DFT results

Formula; Symmetry; System; Functional; Remark; Result; experimental value
V2B3; Cmcm; +3% uniaxial strain along [100]; r²SCAN+rVV10; -; cell volume per atom 8.4 Å³ per atom; unstrained V2B3 (Cmcm): volume 8.41 Å³/atom (diffraction)
cubic CdHg₃S₄; No. 215; -; r²SCAN; -; calculated minimum direct band gap 0.212 eV; -
CoAl; P4/mmm; -; GGA-PBEsol; -; "electron-phonon interaction constant lambda 0.062; electronic mean free path at room temperature 64.33 nm"; -
R-phase BiFeO₃; -; -; PBEsol+U; -; total magnetic moment per atom 0.00 Bohr magnetons per atom; BiFeO3 (perovskite): saturation moment per atom 0.01 μB (in a saturating field, 5 K, weak ferromagnetism of canted antiferromagnet, epitaxial film, SQUID magnetometry)
tetragonal Ti₃MoGa₂; No. 123; -; HISS; -; average DOS within approximately ±0.2 eV of the Fermi level 0.353 states/eV per atom; -
cubic TiTaW₂; No. 216; -; HSE; -; B0 238 GPa; -
monoclinic CaPtAs₂O₈; No. 12; +1% equibiaxial strain in (001); PBE0; -; "calculated minimum direct band gap 4.234 eV; elastic strain energy 1.157 meV per atom; direction-averaged in-plane stress σip (positive for tension) 1.416 GPa"; -
monoclinic Cd₃Hg₃Se₂Te₄; No. 8; -; HSE; -; calculated band-gap energy 0.63 eV; -
trigonal AgB; No. 164; -; GGA-PBEsol; -; formation energy from the elements 0.45 eV per atom; -
tetragonal Au₂AgZn; No. 123; at a pressure of 3 GPa; r²SCAN+SOC; -; cell volume per atom 16.0 Å³ per atom; -
orthorhombic Ba₂SrY; No. 65; -; LDA; -; cell volume per atom 43.6 Å³ per atom; -
vacancy-ordered double perovskite Rb₂TeBr₆; No. 225; -; GGA-PBEsol; -; direction-averaged hole mass mh (harmonic mean) 1.435 m_0; -
trigonal In₄Al₂PSb₅; No. 156; +3% equibiaxial strain in (0001), other strain components zero; PET-OMat-S (machine-learned potential); -; "elastic strain energy 17.33 meV per atom; direction-averaged in-plane stress σip (positive for tension) 2.648 GPa"; -
tetragonal MgAgZn₂; No. 139; -; WC+SOC; -; "average DOS within approximately ±0.2 eV of the Fermi level 0.260 states/eV per atom; ⟨vF⟩ 10.36 10⁵ m/s"; -
trigonal CaSnWO₆; No. 149; -; MS-PBEl; -; calculated band-gap energy 2.80 eV; -
hexagonal LaHfAu₂Ga₂; No. 187; -; GGA-PBEsol; -; ρ(300 K) 44.1 μΩ cm; -
orthorhombic SiHF₃; No. 36; -; HSE06+BSE; -; "EB of the lowest-lying direct exciton 3.337 eV; lowest optically allowed excitonic transition energy 6.904 eV; n(589 nm) with excitonic effects 1.401"; -
hexagonal RbBrCl₂; No. 194; -; PBEsol+D4; -; formation energy from the elements -1.21 eV per atom; RbBrCl2 (phase not stated): formation enthalpy -116.2 kcal/mol (298 K)
orthorhombic MoAs; No. 63; -; AM05; -; "average DOS within approximately ±0.2 eV of the Fermi level 0.879 states/eV per atom; ⟨vF⟩ 4.178 10⁵ m/s"; -
orthorhombic Ca₈N₂Sb₂TeSe; No. 38; -; HSE; -; lowest zone-centre optic mode frequency (negative when imaginary) 51.40 1/cm; -
chalcopyrite-type ZnGeP₂; -; +0.5% equibiaxial strain in (110); r²SCAN; -; cell volume per atom 20.0 Å³ per atom; unstrained ZnGeP2 (I-42d): volume 20.05 Å³/atom (diffraction)
tetragonal Cs₂Na₂STe; No. 99; -; r²SCAN; -; average electron effective mass 0.27 m_0; -
hexagonal MgPd₂Ga; No. 194; -; HSE; -; calculated band-gap energy 0.00 eV; -
tetragonal RbLiZnS₂; No. 119; -; PBEsol+D3; -; formation energy from the elements -1.25 eV per atom; -
Na2Li; Cmcm; -; GGA-PBEsol; -; cell volume per atom 30.9 Å³ per atom; -
monoclinic Ag₂Al₂SSe₃; No. 5; uniaxial [100] strain of +3.6%; GGA-PBEsol; doubtful; "mean high-frequency relative permittivity 7.116; n_avg (long-wavelength limit, mean over directions) 2.668"; -
beta-BeO; -; -; HSE06+BSE; -; "EB of the lowest-lying direct exciton 0.737 eV; n(589 nm) with excitonic effects 1.754"; "BeO (hexagonal, P63mc): refractive index 1.719 (293 K); BeO (wurtzite, P63mc): exciton binding energy 175 meV"
VWRhPd; Pmmm; -; GGA-PBEsol; -; "ρ_calc 13.19 g/cm3; mean nearest-neighbour (NN) spacing 2.676 Å; a-axis length 3.747 Å; cell length b 3.823 Å; c lattice constant 3.904 Å; mean Pd-site bond distance (CN = 12) 2.705 Å"; -
triclinic ZnIn₂S₂Se₂; No. 1; -; HSE; -; calculated band-gap energy 2.19 eV; -
tetragonal NbCu₂; No. 139; -; LDA; -; "average DOS within approximately ±0.2 eV of the Fermi level 0.714 states/eV per atom; ⟨vF⟩ 5.730 10⁵ m/s"; -
orthorhombic LaTaNbIr₂; No. 22; -; HSE; -; "average DOS within approximately ±0.4 eV of the Fermi level 0.504 states/eV per atom; highest phonon frequency at q = 0 for the cell used in the calculation 258.0 1/cm; mixing energy relative to LaTa₂Ir₂ and LaNb₂Ir₂ in the I4/mmm structure 0.572 meV per atom"; -
orthorhombic Ga₃AlP₂N₂; No. 25; -; M06-SX; -; calculated band-gap energy 0.51 eV; -